Task: estimate the r2SCAN+rVV10 result for HgSnAs2 in I-42d.
Answer: mean atomic volume 28.1 Å^3/atom

Task: estimate the DFT-r2SCAN result for LiAlS2 in Pna21.
Answer: mean atomic volume 19.9 Å^3/atom

Task: estimate the DFT-PBE result for Ga4Ir4KLa in P4/mmm, no. 123.
Answer: mean atomic volume 19.7 Å^3/atom

Task: estimate the r2SCAN+rVV10 result for B1 ScSe.
Answer: mean atomic volume 20.1 Å^3/atom
When ScSe (Fm-3m) is measured, the volume is 20.09 Å³/atom (diffraction).

Task: estimate the DFT-r2SCAN result for Ga11Re10Si9 in P2, no. 3.
Answer: mean atomic volume 13.7 Å^3/atom

Q: What does DFT-r2SCAN give for AgCdO7Sb2 in Imma, no. 74?
A: The mean atomic volume is 12.3 Å^3/atom.

Task: estimate the r2SCAN+rVV10 result for Cl6Na2Sn in P-31m, no. 162.
Answer: mean atomic volume 26.3 Å^3/atom

Task: estimate the r2SCAN+rVV10 result for Ba5O11W2 in Immm, no. 71.
Answer: mean atomic volume 16.2 Å^3/atom

Task: estimate the DFT-r2SCAN result for Zr2As in I4/mmm.
Answer: mean atomic volume 19.7 Å^3/atom

Q: What does DFT-r2SCAN give for CeN2Ra in P4/nmm, no. 129?
A: The mean atomic volume is 21.6 Å^3/atom.

Q: What does r2SCAN+rVV10 give for TbAlCl6 in R-3?
A: The mean atomic volume is 23.6 Å^3/atom.

Task: estimate the DFT-r2SCAN result for Ba3N4W in Pbca, no. 61.
Answer: mean atomic volume 21.7 Å^3/atom

Task: estimate the r2SCAN+rVV10 result for CaThBi4 in Cmcm.
Answer: mean atomic volume 31.1 Å^3/atom

Q: What does DFT-r2SCAN give for Ho5Ir3 in P6_3/mcm, no. 193?
A: The mean atomic volume is 22.6 Å^3/atom.

Q: What does DFT-r2SCAN give for Ga3NiSr in I4mm, no. 107?
A: The mean atomic volume is 19.1 Å^3/atom.

Task: estimate the DFT-r2SCAN result for Ba5Nb2O10 in C222_1, no. 20.
Answer: mean atomic volume 17.2 Å^3/atom

Q: What does r2SCAN+rVV10 give for GeO3Pb in P2_1/c, no. 14?
A: The mean atomic volume is 15.9 Å^3/atom.
When GeO3Pb (R-3) is measured, the volume is 17.08 Å³/atom (293 K, diffraction).

Q: What does DFT-r2SCAN give for HfPd in Cmcm, no. 63?
A: The mean atomic volume is 18.5 Å^3/atom.

Task: estimate the DFT-r2SCAN result for B4V3 in Immm, no. 71.
Answer: mean atomic volume 8.4 Å^3/atom
When it is measured, the volume is 8.62 Å³/atom (295 K, diffraction).

Q: What does DFT-r2SCAN give for Heusler Co2SnV?
A: The mean atomic volume is 13.3 Å^3/atom.
Experimentally, Co2SnV (Fm-3m) has a volume of 13.37 Å³/atom (diffraction).

Task: estimate the DFT-r2SCAN result for InO4Rb2Sc in P-3m1, no. 164.
Answer: mean atomic volume 15.1 Å^3/atom

Task: estimate the DFT-r2SCAN result for CNa4O4 in C2/c, no. 15.
Answer: mean atomic volume 11.2 Å^3/atom

Q: What does DFT-r2SCAN give for Fe2Ni5Si in P4/mmm, no. 123?
A: The mean atomic volume is 10.8 Å^3/atom.

Task: estimate the DFT-r2SCAN result for CRe2ScSi in Cmcm, no. 63.
Answer: mean atomic volume 14.8 Å^3/atom

Task: estimate the DFT-r2SCAN result for In3Ni2PdY3 in P-62m, no. 189.
Answer: mean atomic volume 20.7 Å^3/atom

Task: estimate the vdW-DF-cx result for Ac2I2Tl in P-3m1, no. 164.
Answer: mean atomic volume 41.8 Å^3/atom

Q: What does DFT-r2SCAN give for monoclinic Ga2S3 in Cc, no. 9?
A: The mean atomic volume is 22.0 Å^3/atom.
Measurements on it find a volume of 21.34 Å³/atom (294 K, diffraction).

Task: estimate the r2SCAN+rVV10 result for AgCl6KPt in R3, no. 146.
Answer: mean atomic volume 25.3 Å^3/atom

Q: What does r2SCAN+rVV10 give for PdSe6Ta2 in C2/m, no. 12?
A: The mean atomic volume is 22.3 Å^3/atom.

Task: estimate the r2SCAN+rVV10 result for CoN3Th2 in Immm, no. 71.
Answer: mean atomic volume 14.0 Å^3/atom

Q: What does DFT-r2SCAN give for corderoite (Hg3S2Cl2) in I213?
A: The mean atomic volume is 26.5 Å^3/atom.
Measurements on it find a volume of 25.52 Å³/atom (diffraction).

Q: What does HSE06+D3 give for ThZnPN in P3m1?
A: The mean atomic volume is 17.7 Å^3/atom.